Calculated properties

NiIrSb6 [C2/m, no. 12] was studied in r2SCAN+rVV10, where its cell volume per atom equals 24.6 Å³/atom.
As [P-3m1] was studied in r2SCAN+rVV10, where its cell volume per atom equals 25.2 Å³/atom. As measured, As (R-3m) has a volume of 21.30 Å³/atom (4 K, diffraction).